Crystal & Symmetry & Theory & Mean atomic volume [Å3/atom] & experimental value \\
\hline
monoclinic Bi2ZnPdO6 & P2_1/c & r2SCAN & 12.5 & - \\
cubic Li2ScCd & Fm-3m & r2SCAN & 18.3 & - \\
MoAlB MAB phase & Cmcm & r2SCAN & 11.6 & volume = 11.61 Å³/atom (diffraction) \\
tetragonal LaNbO4 & I4_1/amd & r2SCAN & 16.5 & LaNbO4 (C2/c): volume = 13.85 Å³/atom (diffraction) \\
tetragonal Sc2AlSi2 & P4/mbm & r2SCAN+rVV10 & 17.2 & - \\
LiPb2InSe4 & P2/m & r2SCAN+rVV10 & 24.9 & - \\
trigonal CsAlMo2O8 & P-3m1 & r2SCAN & 18.1 & volume = 17.87 Å³/atom (diffraction) \\
hexagonal CaY3ScSi3 & P-6c2 & r2SCAN & 23.9 & - \\
monoclinic Sr3As10P4 & P2_1/c & r2SCAN+rVV10 & 25.3 & - \\
NaLa2FeO6 & R-3 & r2SCAN+U & 12.3 & - \\
triclinic Tl9SbTe3S3 & P1 & r2SCAN+rVV10 & 30.6 & - \\
rhombohedral Li3AlF6 & R-3m & r2SCAN+rVV10 & 11.9 & - \\
trigonal K3I2 & P-3m1 & PBE & 54.2 & - \\
monoclinic Na2BeB2O5 & C2 & r2SCAN & 11.6 & Na2BeB2O5 (C2/c): volume = 10.51 Å³/atom (293 K, diffraction) \\
Te3I2 & C2/m & optB86b-vdW & 37.3 & - \\
RbTlSe & P21/m & r2SCAN+rVV10 & 36.6 & - \\
cubic ordered Mg0.25Cd0.75Se & P-43m & rev-vdW-DF2 & 28.4 & - \\
hexagonal MoSe & P6_3/m & r2SCAN+rVV10 & 22.8 & - \\
orthorhombic V3Pd7PH4 & Pmmm & PBEsol & 11.2 & - \\
CaV2O6 & C2/m & r2SCAN+rVV10 & 13.5 & - \\
HfReSi & P-62m & rev-vdW-DF2 & 15.7 & - \\
rhombohedral PbPtS & R3 & HSE06 & 20.2 & - \\
ZrCu2Hg & Fm-3m & r2SCAN & 16.0 & - \\
orthorhombic GaSbO4 & Pmc2_1 & HSE06 & 11.7 & - \\